Simulation summary

When neutral antisite Ga on the Al sublattice (GaAl) in GaAlAsSb (R3m) (28-atom supercell) is calculated with HSE06@PBE, the calculated widest gap near the Fermi level is 0.640 eV and the calculated gap between filled and empty levels is 0.640 eV. When Mo2SSe3 (P3m1) is calculated with GLLB-SC, the calculated widest gap near the Fermi level is 1.084 eV and the calculated gap between filled and empty levels is 1.084 eV. When a neutral vacancy on the In sublattice (VIn) in ordered In0.25Ga0.75Se (P3m1) (supercell size: 32 atoms, reference: pure elements) is calculated with PBE+D3 (remark: doubtful: it includes the strain energy of another functional's geometry), the formation energy is 2.91 eV. We ran r2SCAN+D3(BJ)-ATM on a (10-10) slab of Pd3CuSn4 (P-3m1) (film thickness 10.7 Å) and found that its work function is 4.36 eV. We ran PBE on BeCu3O4 (P3m1) and found that its density of states within about 0.4 eV of the Fermi level is 0.783 states/eV per atom and its largest spin moment on one atom is 0.025 μB. We ran SevenNet-0 (machine-learned potential) on L12 Ag3In and found that its formation energy is -0.05 eV/atom. When GaSnTe2 (P4/mmm) is calculated with PBEsol, the density of states within about 0.4 eV of the Fermi level is 0.473 states/eV per atom. When Ag2Mg3Zn (P63/mmc) is calculated with r2SCAN, the volume is 19.0 Å³/atom. We ran PBEsol on a (010) slab of PdNiGeSi (thickness: approx. 12 Å, indexing: ordered cell, substitution: Pt for outermost Ge) and found that its density of states within about 0.2 eV of the Fermi level is 0.533 states/eV per atom. When S substituting for Br in RbKBrI (R3m) (1 in 7) is calculated with vdW-DF-C09, the net spin moment of the cell is 1 μB and the largest spin moment on one atom is 0.850 μB. We ran HSE06 on neutral antisite Li on the Ti sublattice (LiTi) in Li5TiP3 (P-1) (36-atom supercell) (remark: doubtful) and found that its net spin moment of the cell is 0.000 μB and its largest spin moment on one atom is 0.318 μB. We ran PBE+D3(BJ) on a two-dimensional (2D) nanosheet of ordered In0.75Ga0.25S (remark: doubtful: the cell and its end members may not have kept one structure) and found that its energy of mixing from InS and GaS as such sheets is 15.62 meV/atom. We ran PBEsol on the (11-20) surface of LiAlS2 (P3m1) (7.5 Å film) and found that its surface energy is 0.33 J/m2. When the (100) surface of NiCuAl (I4mm) (5.8 Å film) is calculated with PBEsol, the surface energy is 2.13 J/m2. When a two-dimensional (2D) nanosheet of TaSnS2Se2 (P2/m) (1L nanosheet) is calculated with WC, the calculated band gap is 0.00 eV. When BaCaGa4P4 (P-3m1) is calculated with PET-MAD-S 1.6 (machine-learned potential), the shear modulus (Hill average) is 50.38 GPa, the Young's modulus (Hill average) is 119.0 GPa, the elastic constant C11 is 129.7 GPa, the elastic constant C12 is 31.45 GPa, the elastic constant C13 is 28.90 GPa and the elastic constant C33 is 120.9 GPa. When layered alpha-lithium aluminate is calculated with HSE06@PBE, the calculated widest gap near the Fermi level is 8.706 eV and the calculated gap between filled and empty levels is 8.706 eV. We ran PBE+D3(BJ) on a sheet of 1T-PtSe2 (P-3m1) (3 layers) and found that its mean distance to the nearest neighbour is 2.520 Å, its height between the outermost atoms is 12.42 Å and its mean spacing of the layers is 4.904 Å. When CdPb2Cl6 (P-31m) is calculated with PET-OMat-S (machine-learned potential), the shear modulus (Hill average) is 10.84 GPa, the Young's modulus (Hill average) is 29.25 GPa, the elastic constant C11 is 48.39 GPa, the elastic constant C12 is 28.42 GPa, the elastic constant C13 is 26.02 GPa and the elastic constant C33 is 37.34 GPa. When the (100) surface of orthorhombic NiGe (Pnma) (5.3 Å film) is calculated with PW91, the density of states within about 0.2 eV of the Fermi level is 0.624 states/eV per atom. We ran PBE+D3 on Bi2SbAsS4I4 (Pm) (remark: doubtful) and found that its hole mass (harmonic mean over directions) is 0.855 m_e. We ran HSE06@PBE on a (110) slab of SnSSe (Imma) (film thickness 10.6 Å) and found that its calculated band gap is 1.36 eV. In the lab, SnSSe (alloy, P-3m1) shows a band gap of 1.59 eV (nanostructure, diffuse reflectance). We ran LDA on LaYO3 (P-3m1) and found that its lattice constant a is 3.752 Å and its lattice constant c is 11.67 Å. When a substitutional Pd impurity at the Ni site (PdNi) (site 4 of 4) in PtNi7 (C2/m) (x_Pd = 14.3%) is calculated with AM05, the density of states within about 0.4 eV of the Fermi level is 1.510 states/eV per atom, the spin polarisation near the Fermi level is -58.26 %, the net spin moment of the cell is 4.671 μB and the largest spin moment on one atom is 0.744 μB. When rock-salt BaS (Fm-3m) is calculated with HSE06, the calculated smallest direct gap is 3.145 eV. Experiment gives it a smallest direct gap of 3.94 eV (NaCl type, single crystal, 2 K, direct gap at X point). When ordered Ga0.75Al0.25N (Pm) is calculated with GFN1-xTB (tight binding), the shear modulus (Hill average) is 51.67 GPa, the Young's modulus (Hill average) is 131.7 GPa, the Poisson's ratio (Hill average) is 0.275, the Vickers hardness (empirical estimate) is 7.802 GPa, the longitudinal speed of sound in a polycrystal is 5.925 km/s and the transverse speed of sound in a polycrystal is 3.303 km/s. When Ca6SnPbO2 (Fm-3m) is calculated with MACE-MPA-0 (machine-learned potential), the shear modulus (Hill average) is 41.54 GPa, the Young's modulus (Hill average) is 100.2 GPa, the highest zone-centre vibration of the computed cell is 285.0 cm⁻¹, the energy of mixing from Ca3PbO and Ca3SnO in the Pm-3m structure is 4.100 meV/atom, the Poisson's ratio (Hill average) is 0.206 and the longitudinal speed of sound in a polycrystal is 5.140 km/s. We ran PBE on a substitutional Cr impurity at the Mn site (CrMn) in manganese disulfide (MnS2) (Fd-3m) (x_Cr = 12.5%) and found that its density of states within about 0.4 eV of the Fermi level is 0.393 states/eV per atom, its net spin moment of the cell is 22.32 μB and its largest spin moment on one atom is 2.914 μB. We ran PBE on Ti6Ir7Al16 (Fm-3m) and found that its formation energy is -0.77 eV/atom. We ran PBEsol on the (101) surface of L10 NiFe (P4/mmm) (12.1 Å film) and found that its work function is 5.04 eV. We ran PBE on Y3TlZnAs4 (P-43m) and found that its density is 4.725 g/cm³, its mean distance to the nearest neighbour is 2.732 Å, its lattice constant a is 6.648 Å and its mean distance from As to its 4 nearest neighbours is 2.752 Å. When a two-dimensional (2D) nanosheet of PdPtTeSeS2 is calculated with MACE-MPA-0 (machine-learned potential), the energy of mixing from PdPtSe2S2 and PdPtTe2S2 as such sheets is -5.403 meV/atom.